With r²SCAN, we obtain for Ta2Pt3Se8 in Pbam (remark: without LO-TO splitting) a maximum zone-center phonon frequency (no LO-TO splitting) of 262 cm^-1.
Calculations on BaPt2S4 in P21/m with r²SCAN (remark: without LO-TO splitting) yield a maximum zone-center phonon frequency (no LO-TO splitting) of 469 cm^-1.
With r²SCAN+U, we obtain for MgVO3 in Pnma (remark: without LO-TO splitting) a maximum zone-center phonon frequency (no LO-TO splitting) of 759 cm^-1.
With r²SCAN, we obtain for La2ScInO6 in P21/c (remark: without LO-TO splitting) a maximum zone-center phonon frequency (no LO-TO splitting) of 643 cm^-1.
With r²SCAN, we obtain for CaAl2SiO6 in C2 (remark: without LO-TO splitting) a maximum zone-center phonon frequency (no LO-TO splitting) of 1008 cm^-1.
Calculations on Pd5TlAs in P4/mmm with r²SCAN (remark: without LO-TO splitting) yield a maximum zone-center phonon frequency (no LO-TO splitting) of 227 cm^-1.
Calculations on triclinic Ag2Mo2O7 with r²SCAN (remark: without LO-TO splitting) yield a maximum zone-center phonon frequency (no LO-TO splitting) of 923 cm^-1. As measured, it has a highest zone-centre phonon of 913 cm⁻¹ (powder, Raman).
With r²SCAN+U, we obtain for olivine LiMnPO4 (remark: without LO-TO splitting) a maximum zone-center phonon frequency (no LO-TO splitting) of 1131 cm^-1.
With r²SCAN+rVV10, we obtain for LaAuTe2 in Pbcm (remark: without LO-TO splitting) a maximum zone-center phonon frequency (no LO-TO splitting) of 164 cm^-1.
Calculations on V2O5 in P21/c with r²SCAN+rVV10 (remark: without LO-TO splitting) yield a maximum zone-center phonon frequency (no LO-TO splitting) of 1038 cm^-1. When V2O5 (layered V2O5 (PDF 41-1426), Pmmn) is measured, the highest zone-centre phonon is 996 cm⁻¹ (powder, operando Raman spectroscopy).
Calculations on ordered HgTe0.75Se0.25 in Pmn21 with r²SCAN+rVV10 (remark: without LO-TO splitting) yield a maximum zone-center phonon frequency (no LO-TO splitting) of 164 cm^-1.
With r²SCAN, we obtain for AgRh2F11 in I4/mcm (remark: has imaginary modes; without LO-TO splitting) a maximum zone-center phonon frequency (no LO-TO splitting) of 707 cm^-1.
With r²SCAN+U, we obtain for serrabrancaite (MnPO4·H2O) (remark: without LO-TO splitting) a maximum zone-center phonon frequency (no LO-TO splitting) of 3319 cm^-1.
Calculations on ordered ScTe0.2Se0.8 in Immm with r²SCAN (remark: has imaginary modes; without LO-TO splitting) yield a maximum zone-center phonon frequency (no LO-TO splitting) of 285 cm^-1.
Calculations on Ba2HfP2N6 in R-3m with r²SCAN (remark: without LO-TO splitting) yield a maximum zone-center phonon frequency (no LO-TO splitting) of 1097 cm^-1.
Calculations on AgCuGeF6 in P-31c with r²SCAN (remark: has imaginary modes; without LO-TO splitting) yield a maximum zone-center phonon frequency (no LO-TO splitting) of 609 cm^-1.
Calculations on BiP3O9 in C2221 with r²SCAN (remark: without LO-TO splitting) yield a maximum zone-center phonon frequency (no LO-TO splitting) of 1259 cm^-1.
Calculations on VOF in Pmn21 with r²SCAN+U (remark: has imaginary modes; without LO-TO splitting) yield a maximum zone-center phonon frequency (no LO-TO splitting) of 718 cm^-1.
With r²SCAN, we obtain for Be3Al2Si6O18 in P6/mcc (remark: without LO-TO splitting) a maximum zone-center phonon frequency (no LO-TO splitting) of 1258 cm^-1.
With r²SCAN, we obtain for CsGaTiO4 in Cm (remark: without LO-TO splitting) a maximum zone-center phonon frequency (no LO-TO splitting) of 936 cm^-1.
With r²SCAN, we obtain for Sr2Hf3O8 in C2/m (remark: without LO-TO splitting) a maximum zone-center phonon frequency (no LO-TO splitting) of 662 cm^-1.
Calculations on BaCa3S4 in P63/mmc with r²SCAN+rVV10 (remark: without LO-TO splitting) yield a maximum zone-center phonon frequency (no LO-TO splitting) of 335 cm^-1.
With r²SCAN, we obtain for CsLiSeO4 in P31c (remark: without LO-TO splitting) a maximum zone-center phonon frequency (no LO-TO splitting) of 924 cm^-1.
Calculations on NaCuZrS3 in Cmcm with r²SCAN (remark: without LO-TO splitting) yield a maximum zone-center phonon frequency (no LO-TO splitting) of 331 cm^-1.
With r²SCAN+rVV10, we obtain for C4H8CuN2O6 in P21/c (remark: without LO-TO splitting) a maximum zone-center phonon frequency (no LO-TO splitting) of 3441 cm^-1.
With r²SCAN, we obtain for CsCl-type LaIn in Pm-3m (remark: without LO-TO splitting) a maximum zone-center phonon frequency (no LO-TO splitting) of 99 cm^-1.
Calculations on Li2TiF6 in P42/mnm with r²SCAN (remark: without LO-TO splitting) yield a maximum zone-center phonon frequency (no LO-TO splitting) of 710 cm^-1.
Calculations on CsFeS2 in Immm with r²SCAN+rVV10 (remark: without LO-TO splitting) yield a maximum zone-center phonon frequency (no LO-TO splitting) of 392 cm^-1.
Calculations on YPSe2S2 in P-1 with r²SCAN+rVV10 (remark: without LO-TO splitting) yield a maximum zone-center phonon frequency (no LO-TO splitting) of 535 cm^-1.
Calculations on VGe2 in P6222 with r²SCAN (remark: without LO-TO splitting) yield a maximum zone-center phonon frequency (no LO-TO splitting) of 281 cm^-1.
With r²SCAN, we obtain for LuAgSe2 in P212121 (remark: without LO-TO splitting) a maximum zone-center phonon frequency (no LO-TO splitting) of 205 cm^-1.
Calculations on La2Cu2O2TeSe in P4mm with r²SCAN (remark: without LO-TO splitting) yield a maximum zone-center phonon frequency (no LO-TO splitting) of 426 cm^-1.